{"compound": "(001)-oriented monoclinic silver(I) carbonate surface", "system": "9.8 Å film", "method": "GGA-PBE", "E_vac − E_VBM [eV]": 6.24}
{"compound": "(0001)-oriented rhombohedral indium sesquioxide surface", "system": "7.4 Å film", "method": "GGA-PBE", "E_vac − E_VBM [eV]": 6.59, "experiment": "In2O3 (Ia-3): ionisation energy = 8.15 eV"}
{"compound": "MgSnAs2", "system": "(11-20) surface slab, about 9 Å thick (on the ordered crystal's own axes), with P for the outermost As", "method": "HSE", "E_vac − E_VBM [eV]": 5.59}
{"compound": "InAlPAs", "space_group": "R3m", "system": "(11-20) surface, 4.1 Å film", "method": "PBE+D3(BJ)", "E_vac − E_VBM [eV]": 5.43}
{"compound": "molybdic oxide-II", "system": "nanosheet, 2 layers", "method": "GGA-PBEsol", "E_vac − E_VBM [eV]": 8.45, "experiment": "MoO3 (Pnma): ionisation energy = 9.5 eV"}
{"compound": "(10-10)-oriented w-boron nitride surface", "space_group": "P6_3mc, #186", "system": "4.4 Å film", "method": "GGA-PBE", "E_vac − E_VBM [eV]": 5.75}
{"compound": "beta-H2NiO2", "system": "nanosheet, 2 layers", "method": "r2SCAN+rVV10", "E_vac − E_VBM [eV]": 2.83}
{"compound": "wurtzite ZnTe", "space_group": "P63mc", "system": "(11-20) surface, 12.8 Å film", "method": "GGA-PBEsol", "E_vac − E_VBM [eV]": 5.21, "experiment": "ZnTe (F-43m): ionisation energy = 5.79 eV"}
{"compound": "(010)-oriented MgCd2SeTe2 surface", "space_group": "Cm, #8", "system": "11.2 Å film", "method": "LAK", "E_vac − E_VBM [eV]": 5.87}
{"compound": "(110)-oriented sodium iron trifluoride surface", "space_group": "Cmcm, #63", "system": "12.1 Å film", "method": "GGA-PBE", "E_vac − E_VBM [eV]": 3.96}
{"compound": "Al3BiAsSb", "space_group": "P3m1", "system": "(11-20) surface, 6.4 Å film", "method": "r²SCAN", "E_vac − E_VBM [eV]": 5.09}
{"compound": "(100)-oriented LaCoSi surface", "space_group": "P4/nmm, #129", "system": "4.1 Å film", "method": "GGA-PBE", "E_vac − E_VBM [eV]": 3.07}
{"compound": "(100)-oriented ordered Hf0.5Zr0.5O2 surface", "space_group": "Pmmn, #59", "system": "3.6 Å film", "method": "GGA-PBE", "E_vac − E_VBM [eV]": 6.36}
{"compound": "(10-10)-oriented 2H-Si0.5Ge0.5 surface", "system": "10.1 Å film, hydrogen-capped", "method": "GGA-PBEsol", "E_vac − E_VBM [eV]": 4.38}
{"compound": "(11-20)-oriented Cd2HgSeTe2 surface", "space_group": "P3m1, #156", "system": "4.5 Å film", "method": "HSE", "E_vac − E_VBM [eV]": 5.86}
{"compound": "gallium(II) telluride", "system": "nanosheet", "method": "HSEsol", "E_vac − E_VBM [eV]": 5.70}
{"compound": "bismuth iodide", "system": "nanosheet", "method": "PBE0@PBE", "E_vac − E_VBM [eV]": 7.49}
{"compound": "Ga3AsSb2", "space_group": "P3m1", "system": "(11-20) surface, 8.6 Å film", "method": "GGA-PBEsol", "E_vac − E_VBM [eV]": 4.60}
{"compound": "FeAlF5", "space_group": "Immm", "system": "(100) surface, 7.2 Å film", "method": "GGA-PBE", "E_vac − E_VBM [eV]": 4.54}
{"compound": "(100)-oriented rutile stannic oxide surface", "system": "7.2 Å film", "method": "HSE06@PBE", "E_vac − E_VBM [eV]": 9.17, "experiment": "SnO2 (rutile, P42/mnm): ionisation energy = 8.5 eV"}
{"compound": "(11-20)-oriented Pb3SSe2 surface", "space_group": "P-3m1, #164", "system": "8.7 Å film", "method": "GGA-PBEsol", "E_vac − E_VBM [eV]": 4.67}
{"compound": "ZrMoS4", "space_group": "Pmma, #51", "system": "nanosheet, 1 layer", "method": "r2SCAN+rVV10", "E_vac − E_VBM [eV]": 6.32}
{"compound": "(010)-oriented ordered GeS0.2Te0.8 surface", "space_group": "Cm, #8", "system": "4.1 Å film", "method": "HSE06@PBE", "E_vac − E_VBM [eV]": 4.72}
{"compound": "(001)-oriented Sr2PdO3 surface", "space_group": "Immm, #71", "system": "12.7 Å film", "method": "GGA-PBE", "E_vac − E_VBM [eV]": 2.78}
{"compound": "(100)-oriented GeSi5 surface", "space_group": "Imm2, #44", "system": "5.8 Å film, hydrogen-capped", "method": "GGA-PBE", "E_vac − E_VBM [eV]": 4.70}
{"compound": "(110)-oriented rocksalt magnesium selenide surface", "space_group": "Fm-3m, #225", "system": "3.9 Å film", "method": "HSE06@PBE", "E_vac − E_VBM [eV]": 5.94}
{"compound": "(001)-oriented Mg2ZnO3 surface", "space_group": "Immm, #71", "system": "18.1 Å film", "method": "GGA-PBEsol", "E_vac − E_VBM [eV]": 4.43}
{"compound": "alpha-quartz SiO2", "space_group": "P3221", "system": "(0001) surface, 7.3 Å film", "method": "GGA-PBEsol", "E_vac − E_VBM [eV]": 8.49, "experiment": "SiO2 (amorphous): ionisation energy = 9.4 eV"}
{"compound": "(11-20)-oriented ordered Ga0.8Al0.2P0.4As0.6 surface", "space_group": "R3m, #160", "system": "7.9 Å film", "method": "optB88-vdW", "E_vac − E_VBM [eV]": 5.33}
{"compound": "(11-20)-oriented GeC5 surface", "space_group": "P3m1, #156", "system": "5.5 Å film", "method": "SCAN", "E_vac − E_VBM [eV]": 5.06}
{"compound": "rhombohedral molybdenum(IV) sulfide", "system": "nanosheet, 1 layer", "method": "GGA-PBEsol", "E_vac − E_VBM [eV]": 5.97, "experiment": "MoS2 (2H monolayer, P63/mmc): ionisation energy = 6.02 eV (monolayer, UPS)"}
{"compound": "molysite (iron(III) chloride)", "system": "nanosheet, 1 layer", "method": "r2SCAN+rVV10", "remark": "not the ground state", "E_vac − E_VBM [eV]": 7.88}